DFT results

trigonal Cu2 F6 Li1 (space group P321) by TPSS -> magnetic moment 0.33 μ_B/atom
trigonal F6 Hf1 Li1 Rb1 (space group P312) by HSE06 (remark: doubtful) -> harmonic average of the effective mass of holes over crystal directions 6.041 m_0
monoclinic Be3 Cd5 S7 Te1 (space group Cm) by GLLB-SC -> calculated band gap 2.57 eV
orthorhombic Ag1 Li1 S4 Sc2 (space group Ima2), cell parameters taken from Sc2LiAgSe4 by HSE06 -> average nearest-neighbor distance ⟨dNN⟩ 2.587 angstrom, ⟨d⟩ from the S site to its 5 NNs 2.675 angstrom
rhombohedral Fe9 Hf2 Sc1 (space group R-3m), (0001) biaxial strain, ε = +1.5% by PBEsol+DMFT -> max. long-lived d moment (PM state) 1.233 Bohr magnetons, max. d-shell μ_inst 2.104 Bohr magnetons, quasi-particle mass in units of the bare band mass 2.365
HfSn4Se10 (space group P-3m1), -0.75% biaxial strain in the (0001) plane by SevenNet-l3i5+D3(BJ) (machine-learned potential) -> total energy per atom referenced to zero strain 0.971 meV per atom, average in-plane normal stress (+ tensile, − compressive) -0.818 GPa
triclinic C6H17AsN2O5 (space group P-1) by r2SCAN+D3(BJ) (remark: doubtful: the cell isn't fully relaxed) -> atomic volume 8.1 Å³ per atom; vs experiment: volume 8.40 Å³/atom (120 K, diffraction)
ScO2 (space group P42/mnm) by LDA -> N(E) within ~0.2 eV of EF 1.315 states/eV per atom, relative energy E_rel (reference: C2/m structure) 485.2 meV per atom
rhombohedral Ba2BiSbO6, (0001) biaxial strain, ε = -1% by HSE06 -> onset energy of strong light absorption (abs. coeff. 10/μm) 4.012 eV, R(589 nm) 13.18 %, refractive index at 589 nm 2.140, 589 nm extinction coefficient 0.000, refractive index at 193 nm 1.982, 193 nm extinction coefficient 0.828
NbRuCo4 (space group F-43m), +1.5% biaxial strain in the (111) plane, other dimensions held by PBEsol -> total energy per atom referenced to zero strain 8.518 meV per atom, average in-plane normal stress (+ tensile, − compressive) 7.926 GPa
monoclinic Nb1 Pt1 Ta1 Te6 (space group Cm), (001) biaxial strain, ε = -3% by HSE06 -> N(E) within ~0.2 eV of EF 0.162 states/eV per atom
orthorhombic Br2 Cl1 V1 (space group Ama2) by r2SCAN (remark: doubtful: it includes the strain energy of another functional's geometry) -> formation enthalpy -1.39 eV/atom